Simulation summary

| crystal | symmetry | system | theory | mean atomic volume [Å³/atom] | measured |
|---|---|---|---|---|---|
| As3Ga2In2Sb | Amm2 | - | r2SCAN+SOC | 27.1 | - |
| AsP2SeY4 | P2/m | -0.75% biaxial strain in the (001) plane | DFT-HSE06 | 23.1 | - |
| B19 TiNi | Pmma | - | SevenNet-0 (machine-learned potential) | 13.6 | TiNi (P21/m): volume 13.64 Å³/atom (diffraction) |
| Al2SiSnSr | P3m1 | - | r2SCAN+SOC | 25.2 | - |
| La2PtZn | Amm2 | - | DFT-HSE06 | 26.8 | - |
| IO2SbZn | P21/m | - | DFT-PBEsol | 20.3 | - |
| ZnS | P3m1 | -2% biaxial strain in the (11-20) plane | DFT-r2SCAN | 19.1 | unstrained ZnS (8-layer polytype, P63mc): volume 19.71 Å³/atom (diffraction) |
| CaPZn | C2/m | - | PBEsol+D3(BJ) | 19.7 | - |